Ba2FeRuO6 [Fm-3m] / r2SCAN+U / highest phonon frequency: 712 cm-1 / mean phonon frequency: 297 cm-1 / Debye temperature of the mean phonon frequency: 569 K / widest phonon gap: 106 cm-1 / zero point energy: 55.2 meV/atom / isochoric specific heat at 298 K: 0.390 J/(g K)
cubic O$_{4}$SnW / DFT-r2SCAN / highest phonon frequency: 975 cm-1 / mean phonon frequency: 334 cm-1 / Debye temperature of the mean phonon frequency: 641 K / widest phonon gap: 447 cm-1 / zero point energy: 62.2 meV/atom / isochoric specific heat at 298 K: 0.318 J/(g K)
F$_{6}$GaInSi [P3m1, no. 156] / DFT-r2SCAN / highest phonon frequency: 775 cm-1 / highest longitudinal phonon frequency at gamma: 775 cm-1 / mean phonon frequency: 285 cm-1 / Debye temperature of the mean phonon frequency: 547 K / widest phonon gap: 156 cm-1 / zero point energy: 53.0 meV/atom
tetragonal Ag2MnAlSe4 [I-4, No. 82] / r2SCAN+rVV10 / highest phonon frequency: 348 cm-1 / mean phonon frequency: 150 cm-1 / Debye temperature of the mean phonon frequency: 288 K / widest phonon gap: 89 cm-1 / zero point energy: 27.9 meV/atom / isochoric specific heat at 298 K: 0.307 J/(g K)
α-AgF$_{2}$ / DFT-r2SCAN / highest phonon frequency: 507 cm-1 / highest longitudinal phonon frequency at gamma: 507 cm-1 / mean phonon frequency: 217 cm-1 / Debye temperature of the mean phonon frequency: 416 K / widest phonon gap: 15 cm-1 / zero point energy: 40.4 meV/atom
Ba3SeO6 [R-3] / DFT-r2SCAN / highest phonon frequency: 699 cm-1 / mean phonon frequency: 296 cm-1 / Debye temperature of the mean phonon frequency: 568 K / widest phonon gap: 116 cm-1 / zero point energy: 55.1 meV/atom / isochoric specific heat at 298 K: 0.344 J/(g K)
Pt2NiGe [Fmmm] / DFT-r2SCAN (remark: may be too low, without LO-TO splitting) / highest phonon frequency: 248 cm-1
CoIn$_{8}$Y$_{2}$ [P4/mmm, no. 123] / DFT-r2SCAN / highest phonon frequency: 200 cm-1 / mean phonon frequency: 114 cm-1 / Debye temperature of the mean phonon frequency: 219 K / widest phonon gap: 0 cm-1 / zero point energy: 21.2 meV/atom / isochoric specific heat at 298 K: 0.231 J/(g K)
Ca$_{2}$H$_{6}$Ru [Fm$\bar{3}$m, no. 225] / DFT-r2SCAN / highest phonon frequency: 1860 cm-1 / mean phonon frequency: 778 cm-1 / Debye temperature of the mean phonon frequency: 1493 K / widest phonon gap: 661 cm-1 / zero point energy: 144.7 meV/atom / isochoric specific heat at 298 K: 0.579 J/(g K)
S$_{3}$TeZr$_{2}$ [C2/m, no. 12] / r2SCAN+rVV10 (remark: may be too low, without LO-TO splitting) / highest phonon frequency: 333 cm-1
InMo$_{3}$Te$_{3}$ [P6$_{3}$/m, no. 176] / r2SCAN+rVV10 (remark: may be too low, without LO-TO splitting) / highest phonon frequency: 287 cm-1
CrGeSe3 [R-3] / r2SCAN+rVV10 / highest phonon frequency: 333 cm-1 / mean phonon frequency: 176 cm-1 / Debye temperature of the mean phonon frequency: 338 K / widest phonon gap: 34 cm-1 / zero point energy: 32.8 meV/atom / isochoric specific heat at 298 K: 0.322 J/(g K)
Ag$_{2}$GeO$_{3}$ [Cmc2$_{1}$, no. 36] / DFT-r2SCAN / highest phonon frequency: 808 cm-1 / highest longitudinal phonon frequency at gamma: 808 cm-1 / mean phonon frequency: 289 cm-1 / Debye temperature of the mean phonon frequency: 555 K / widest phonon gap: 174 cm-1 / zero point energy: 53.8 meV/atom
GeMoO$_{6}$Sc [P4$_{2}$nm, no. 102] / r2SCAN+U / highest phonon frequency: 819 cm-1 / mean phonon frequency: 399 cm-1 / Debye temperature of the mean phonon frequency: 766 K / widest phonon gap: 0 cm-1 / zero point energy: 74.3 meV/atom / isochoric specific heat at 298 K: 0.528 J/(g K)
AgBr$_{2}$Cs [P4/nmm, no. 129] / r2SCAN+rVV10 / highest phonon frequency: 171 cm-1 / highest longitudinal phonon frequency at gamma: 171 cm-1 / mean phonon frequency: 73 cm-1 / Debye temperature of the mean phonon frequency: 141 K / widest phonon gap: 0 cm-1 / zero point energy: 13.7 meV/atom
thenardite-type Ag$_{2}$O$_{4}$S / DFT-r2SCAN / highest phonon frequency: 1122 cm-1 / highest longitudinal phonon frequency at gamma: 1122 cm-1 / mean phonon frequency: 386 cm-1 / Debye temperature of the mean phonon frequency: 740 K / widest phonon gap: 338 cm-1 / zero point energy: 71.7 meV/atom
NaNbS$_{2}$ [P6$_{3}$/mmc, no. 194] / DFT-r2SCAN / highest phonon frequency: 417 cm-1 / highest longitudinal phonon frequency at gamma: 417 cm-1 / mean phonon frequency: 247 cm-1 / Debye temperature of the mean phonon frequency: 474 K / widest phonon gap: 0 cm-1 / zero point energy: 46.0 meV/atom
Ga2SbP [I-42d] / DFT-r2SCAN / highest phonon frequency: 368 cm-1 / highest longitudinal phonon frequency at gamma: 368 cm-1 / mean phonon frequency: 195 cm-1 / Debye temperature of the mean phonon frequency: 374 K / widest phonon gap: 90 cm-1 / zero point energy: 36.2 meV/atom
Cd$_{8}$SeTe$_{7}$ [F$\bar{4}$3m, no. 216] / r2SCAN+rVV10 / highest phonon frequency: 174 cm-1 / highest longitudinal phonon frequency at gamma: 174 cm-1 / mean phonon frequency: 104 cm-1 / Debye temperature of the mean phonon frequency: 199 K / widest phonon gap: 0 cm-1 / zero point energy: 19.3 meV/atom
AgLaSe$_{2}$ [P2$_{1}$/c, no. 14] / r2SCAN+rVV10 / highest phonon frequency: 207 cm-1 / highest longitudinal phonon frequency at gamma: 207 cm-1 / mean phonon frequency: 115 cm-1 / Debye temperature of the mean phonon frequency: 220 K / widest phonon gap: 0 cm-1 / zero point energy: 21.3 meV/atom
A15 V3Ir [Pm-3n] / DFT-r2SCAN / highest phonon frequency: 350 cm-1 / mean phonon frequency: 221 cm-1 / Debye temperature of the mean phonon frequency: 424 K / widest phonon gap: 13 cm-1 / zero point energy: 41.1 meV/atom / isochoric specific heat at 298 K: 0.261 J/(g K) [experimental value: Debye temperature 445 K (A15)]
cubic diamond (C) / DFT-r2SCAN / highest phonon frequency: 1345 cm-1 / mean phonon frequency: 987 cm-1 / Debye temperature of the mean phonon frequency: 1893 K / widest phonon gap: 0 cm-1 / zero point energy: 183.5 meV/atom / isochoric specific heat at 298 K: 0.502 J/(g K) [experimental value: Debye temperature 2230 K (compiled low-temperature limit)]
CaNiSi$_{2}$ [Cmcm, no. 63] / DFT-r2SCAN / highest phonon frequency: 428 cm-1 / mean phonon frequency: 234 cm-1 / Debye temperature of the mean phonon frequency: 449 K / widest phonon gap: 34 cm-1 / zero point energy: 43.5 meV/atom / isochoric specific heat at 298 K: 0.574 J/(g K)
NaSi [C2/c] / DFT-r2SCAN / highest phonon frequency: 505 cm-1 / mean phonon frequency: 188 cm-1 / Debye temperature of the mean phonon frequency: 361 K / widest phonon gap: 102 cm-1 / zero point energy: 35.0 meV/atom / isochoric specific heat at 298 K: 0.894 J/(g K)